Calculated properties

With HISS, we obtain for NaAgLiRhH6 [F-43m, No. 216] a calculated E_gap of 4.20 eV.

With r²SCAN, we obtain for TiTaAlC [P-3m1, No. 164] a volume of 14.1 Å3/atom.

Calculations on NO2 [P-1, No. 2] with rVV10 (remark: without LO-TO splitting) yield a highest Γ-point phonon frequency of 1646 cm^-1. As measured, NO2 (Im-3) has a highest zone-centre phonon of 1724 cm⁻¹ (Raman).

With HSE06, we obtain for ordered ZnTe0.5S0.5 [Pmc21, No. 26] (remark: doubtful: it includes the strain energy of another functional's geometry) an energy of mixing ΔE_mix (reference states: ZnS and ZnTe, both in space group P63mc) of 46.02 meV per atom.

Calculations on pyrite-type NiAs2 [Pa-3, No. 205] with r²SCAN yield a ΔH_f of -0.27 eV per atom.

Calculations on PrAlO3 [R-3c] with r²SCAN yield a maximum atom-resolved spin moment of 1.926 μB.

Calculations on cubic AlAs with PBE0 yield a calculated E_gap of 2.79 eV. Experiment gives AlAs (F-43m) a band gap of 2.2 eV (0 K).

With HSE12s, we obtain for MoB3 [R-3m] (+2.4% biaxial strain in the (0001) plane, other dimensions held) a calculated E_gap of 0.00 eV.

With LDA, we obtain for zinc-blende MgSe [F-43m] (at 1.5 GPa) a G_H of 14.65 GPa, a Young's modulus (Voigt–Reuss–Hill average) of 40.49 GPa, an elastic constant C11 of 67.41 GPa, an elastic constant C12 of 52.02 GPa and an elastic constant C44 of 22.50 GPa.

With r²SCAN+SOC, we obtain for WO3 [P21/c, No. 14] (+3.6% shear deformation between [001] and [010]) a calculated E_gap of 2.22 eV. Experimentally, unstrained WO3 (monoclinic, P21/c) has a band gap of 2.8 eV.

Calculations on Hf2TiN3 [Immm] with SG4 yield a volume of 10.7 Å3/atom.

Calculations on Na6OSe2 [P-3m1, No. 164] with r²SCAN+D4 yield a conduction-band effective mass of 0.25 mₑ.